Simulation summary

Calculations on C₁₀H₆B₂F₄N₄ (space group C2/m, #12) (at 6 gigapascals) with MACE-MPA-0+D3(BJ) (machine-learned potential) yield a volume per atom of 8.9 Å3/atom. Experimentally, C10H6B2F4N4 (C2/m) at ambient pressure has a volume of 11.02 Å³/atom (295 K, diffraction). With LDA, we obtain for MgVSe₂ (space group C2/m, #12) a volume per atom of 18.6 Å3/atom.